r2SCAN+rVV10 gives BP (Fmm2) a calculated minimum vertical band gap of 1.005 eV. Measurements on BP (F-43m) find a smallest direct gap of 4.25 eV (film, photo- and electroreflectance). HSEsol predicts that ScAlN<sub>2</sub> (R-3m) has a calculated minimum vertical band gap of 3.855 eV. GFN1-xTB (tight binding) predicts that W3MoS8 (P-6m2) (at 3 GPa) has a calculated minimum vertical band gap of 1.303 eV. As measured, Mo0.25W0.75S2 (alloy, P63/mmc) has a band gap of 2.27 eV (1 layer, 300 K, scanning tunnelling spectroscopy). WC gives MgZnTi<sub>2</sub>O<sub>6</sub> (R3) a calculated minimum vertical band gap of 3.290 eV. rev-vdW-DF2 gives MgCdPb2O4 (P4mm) (at 6 GPa) a calculated minimum vertical band gap of 1.250 eV. GW (G₀W₀@PBE) gives InGa<sub>2</sub>P<sub>2</sub>As (P3m1) (at 2 GPa) a calculated minimum vertical band gap of 0.779 eV. HSE06 gives rock salt LiI a calculated minimum vertical band gap of 5.185 eV. As measured, it has a band gap of 5.9 eV. HSE03 gives GeZrO<sub>4</sub> (P-4m2) (on the lattice of HfZrO4) a calculated minimum vertical band gap of 1.122 eV. mBJ gives In5GaN6 (P31m) a calculated minimum vertical band gap of 1.065 eV. HSE06@PBE gives WMoSeTe<sub>3</sub> (P3m1) (+0.75% shear strain between [11-20] and [1-100]) a calculated minimum vertical band gap of 1.535 eV. PW91 gives Ga3ScO6 (R3) a calculated minimum vertical band gap of 3.516 eV. rev-vdW-DF2 gives WMoS2Se2 (P-6m2) (+1% biaxial strain in the (0001) plane, other dimensions held) a calculated minimum vertical band gap of 0.447 eV. Experiment gives WMoS2Se2 (alloy, P63/mmc) an optical gap of 1.74 eV (nanostructure, UV-Vis absorbance). GW (G₀W₀@PBE) gives Li3NbS4 (P-43m) (+2.25% biaxial strain in the (001) plane) a calculated minimum vertical band gap of 5.399 eV. rSCAN gives SiO<sub>2</sub> (C222<sub>1</sub>) (-1% biaxial strain in the (001) plane) a calculated minimum vertical band gap of 6.390 eV. In the lab, unstrained SiO2 (P42/mnm) shows an optical gap of 8.75 eV (single crystal, 290 K, optical absorption threshold). PBE gives 2H-AgAlO<sub>2</sub> a calculated minimum vertical band gap of 2.409 eV. PBE predicts that Zn<sub>2</sub>Hg<sub>2</sub>S<sub>3</sub>Se (R3m) has a calculated minimum vertical band gap of 0.251 eV. HSE06@PBE gives LaLuO<sub>3</sub> (P3m1) (+1% biaxial strain in the (0001) plane) a calculated minimum vertical band gap of 5.989 eV. When LaLuO3 (Pnma) is measured, the optical gap is 5.6 eV (at an unstated temperature, on a single crystal). HSEsol gives Sn<sub>4</sub>Ge<sub>2</sub>Se<sub>3</sub>Te<sub>3</sub> (P3m1) (+2.25% shear strain between [0001] and [11-20]) (remark: doubtful: the gap is so narrow that the bands may be crossed or inverted) a calculated minimum vertical band gap of 0.112 eV. GLLB-SC gives In<sub>6</sub>AlGaS<sub>8</sub> (Amm2) (-2.4% biaxial strain in the (010) plane) a calculated minimum vertical band gap of 1.637 eV. PBEsol predicts that Cs2CdPbBr6 (Fm-3m) (-1% biaxial strain in the (001) plane) has a calculated minimum vertical band gap of 2.519 eV. rev-vdW-DF2 gives RuO4 (P-43n) (+2.4% biaxial strain in the (111) plane, other dimensions held) a calculated minimum vertical band gap of 2.396 eV. HSE06 predicts that Pb<sub>4</sub>SSe<sub>3</sub> (P-6m2) has a calculated minimum vertical band gap of 1.721 eV. GW (G₀W₀@PBEsol) predicts that BAl3P2As2 (P3m1) has a calculated minimum vertical band gap of 1.324 eV. HSE06@PBE gives h-MgO (P6<sub>3</sub>/mmc) (-0.8% biaxial strain in the (11-20) plane) a calculated minimum vertical band gap of 4.923 eV. As measured, unstrained MgO (Fm-3m) has a band gap of 7.7 eV (direct, optical).